Calculated properties

Experimentally, Bi2S3 (Pnma) has a volume of 25.11 Å³/atom (diffraction).
Q: What does r2SCAN+rVV10 give for bismuthinite (bismuth(III) sulfide)?
A: The average volume per atom is 25.1 Å³/atom.

Task: estimate the DFT (r2SCAN) result for the Ba-Pt-Au-Al compound Ba<sub>5</sub>PtAuAl<sub>18</sub> (P4/nmm).
Answer: average volume per atom 23.1 Å³/atom